Task: estimate the DFT (PBEsol) result for MgZn4Se3Te2 (space group Cm) (+2% (001) biaxial strain, out-of-plane dimension fixed) (remark: doubtful).
Answer: mean electronic dielectric constant ε∞ 7.571 and static refractive index n(0) averaged over directions 2.752

Q: What does r2SCAN meta-GGA give for MgInCu3Ag (space group R3m)?
A: The heat of formation is -0.06 eV atom⁻¹.

Q: What does r2SCAN+D4 give for InAl3P3As (space group Pmm2) (under an applied pressure of 4.5 GPa)?
A: The computed bandgap energy is 1.61 eV.

Q: What does r2SCAN meta-GGA give for W3S8O (space group Cmmm)?
A: The heat of formation is -0.17 eV atom⁻¹.

Q: What does MACE-MPA-0 (machine-learned potential) give for AgAl7 (space group P2/m)?
A: The heat of formation is 0.00 eV atom⁻¹.

Q: What does r2SCAN meta-GGA give for monoclinic cobalt diarsenide (under uniaxial strain of -1% in the [010] direction)?
A: The volume per atom is 15.2 Å³ per atom.
When unstrained CoAs2 (P21/c) is measured, the volume is 15.42 Å³/atom (diffraction).

Task: estimate the HSE06 hybrid DFT result for Mg2CdZnO4 (space group I-42m).
Answer: computed minimum direct band gap 2.998 eV, harmonic mean of the directional hole effective masses 0.908 m_e, isotropic shear modulus μ (Hill approximation) 40.66 GPa, Hill-averaged Young's modulus 110.0 GPa, c11 154.2 GPa and c12 111.7 GPa

Q: What does MACE-MPA-0 (machine-learned potential) give for Co2GaGe (space group Fm-3m)?
A: The frequency of the lowest Γ-point optical mode (negative values denote imaginary frequencies) is 168.3 1/cm.

Q: What does DD-PBE0 give for ordered Mg0.8Zn0.2O (space group I4/m) (biaxially strained by +1% in the (100) plane)?
A: The computed bandgap energy is 6.15 eV.

Task: estimate the HSE06 hybrid DFT result for Ca4As2BrI (space group R-3m) (under +3% shear between [11-20] and [1-100]).
Answer: computed minimum direct band gap 2.346 eV

Q: What does DFT (PBEsol) give for NbCuCo4 (space group F-43m)?
A: The frequency of the lowest Γ-point optical mode (negative values denote imaginary frequencies) is 109.1 1/cm.

Task: estimate the HSEsol result for LaYPtRh (space group Amm2).
Answer: average DOS within approximately ±0.2 eV of the Fermi level 0.478 states/eV per atom and average Fermi velocity 5.098 10⁵ m/s

Q: What does DFT (PBEsol) give for cubic titanium trialuminide (+1% uniaxial deformation along [110], cell otherwise fixed) (remark: without LO-TO splitting)?
A: The highest Γ-point phonon frequency is 349 1/cm.

Q: What does DFT-LDA give for Sc4Ru (space group I4/m) (remark: doubtful: it includes the strain energy of another functional's geometry)?
A: The heat of formation is -0.25 eV atom⁻¹.

Task: estimate the r2SCAN meta-GGA result for Cr2InB (space group P63/mmc) (on the lattice of Cr2AlB).
Answer: ⟨dNN⟩ 2.140 Å and mean distance d_avg of the 12 nearest atoms from the In site 2.774 Å

Q: What does PET-MAD-S 1.6 (machine-learned potential) give for antifluorite lithium telluride (space group Fm-3m)?
A: The volume per atom is 22.8 Å³ per atom.
Experimentally, it has a volume of 22.93 Å³/atom (diffraction).

Q: What does r2SCAN meta-GGA give for Ni2CuAl (space group I4/mmm) (biaxially strained by +1% in the (001) plane)?
A: The strain perpendicular to the (001) plane is -1.568 %.

Task: estimate the DFT (PBEsol) result for LiTlZrF6 (space group P312) (biaxially strained by -3% in the (0001) plane).
Answer: computed minimum direct band gap 5.576 eV

Q: What does PET-OMat-S+D3(BJ) (machine-learned potential) give for YSi2NbO8 (space group I-4)?
A: The bulk modulus is 215 GPa.

Task: estimate the HSE06 hybrid DFT result for Mg2Si2PSb2As (space group C2).
Answer: volume per atom 25.7 Å³ per atom

Q: What does rMS-RPBEl give for Mg3SnSe4 (space group I-42m)?
A: The volume per atom is 30.0 Å³ per atom.

Q: What does revPBE0 give for BiAlO3 (space group Cm)?
A: The maximum zone-centre vibrational frequency of the computational cell is 756.0 1/cm.

Q: What does r2SCAN meta-GGA give for MoSi2-type Au2Al (space group I4/mmm) (biaxially strained by +1% in the (001) plane)?
A: The volume per atom is 16.5 Å³ per atom.

Q: What does SCAN0 give for Ba2CuNiO4 (space group C2/m) (-2% biaxial strain in the (001) plane)?
A: The magnetic moment is 0.12 μB/atom.

Task: estimate the HSE06 hybrid DFT result for Na2ThAs2 (space group P-3m1).
Answer: average electron effective mass 0.55 m_e

Task: estimate the r2SCAN meta-GGA result for CsMgAuSe2 (space group P2/c).
Answer: average electron effective mass 0.42 m_e

Task: estimate the DFT (PBEsol) result for Ba2TcH7 (space group Cm) (under +4.5% shear between [001] and [010]).
Answer: ⟨dNN⟩ 1.883 Å

Q: What does MACE-MPA-0 (machine-learned potential) give for LaYCu2In6 (space group Amm2)?
A: The heat of formation is -0.31 eV atom⁻¹.

Q: What does DFT-LDA give for La2NiO2 (space group I4/mmm)?
A: The computed bandgap energy is 0.00 eV.

Task: estimate the DFT (PBEsol) result for MgRh2PtB (space group P4/mmm).
Answer: heat of formation -0.46 eV atom⁻¹

Task: estimate the PET-MAD-S 1.6 (machine-learned potential) result for cadmium selenide (space group R3m).
Answer: frequency of the lowest Γ-point optical mode (negative values denote imaginary frequencies) 25.80 1/cm

Q: What does DFT (PBEsol) give for PbGeO4 (space group I-4m2)?
A: The frequency of the lowest Γ-point optical mode (negative values denote imaginary frequencies) is 66.98 1/cm.